DFT results

hybrid DFT (HSE06) predicts that the neutral magnesium vacancy (VMg) (site 1 of 7) in Mg14 Ni1 Sn1 (space group Amm2) (32-atom cell) has an average DOS within approximately ±0.4 eV of the Fermi level of 0.336 states/eV per atom.
TM gives a neutral Te vacancy in Pd2NiTe6 (space group P-31m) (27-atom cell) an average DOS within approximately ±0.4 eV of the Fermi level of 0.528 states/eV per atom.
SCAN+rVV10 predicts that the neutral barium vacancy (VBa) (site 1 of 2) in Ba3 Hf2 O9 Sc1 (space group P-3m1) (30-atom cell) has an average DOS within approximately ±0.4 eV of the Fermi level of 0.767 states/eV per atom.
DFT (r2SCAN) predicts that trirutile iron tellurate has an average DOS within approximately ±0.4 eV of the Fermi level of 0.061 states/eV per atom, a spin polarization P close to the Fermi level of 11.83 % and a maximum local spin moment of 4.174 μ_B. In the lab, Fe2TeO6 (P42/mnm) shows an ordered moment of 4.35 μB (for Fe, 3 K, neutron powder diffraction).
hybrid DFT (HSE06) predicts that substitutional gallium on the silicon site (GaSi) (next to 6 Pd and 3 Zr) in Pd1 Si1 Zr1 (space group P31m) (1 in 9) has an average DOS within approximately ±0.4 eV of the Fermi level of 0.364 states/eV per atom.
DFT (PBEsol) gives the neutral germanium vacancy (VGe) in Ge2 Sn1 Sr2 (space group P4/mbm) (30-atom cell) an average DOS within approximately ±0.4 eV of the Fermi level of 0.436 states/eV per atom.
HSEsol predicts that a neutral interstitial carbon atom (C_i) in B2 Ti3 (space group P4/mbm) (30-atom cell) has an average DOS within approximately ±0.4 eV of the Fermi level of 0.630 states/eV per atom.
hybrid DFT (HSE06) predicts that the neutral rhodium vacancy (VRh) in Al3 Fe1 Rh2 (space group P4/mmm) (24-atom cell) has an average DOS within approximately ±0.4 eV of the Fermi level of 0.199 states/eV per atom.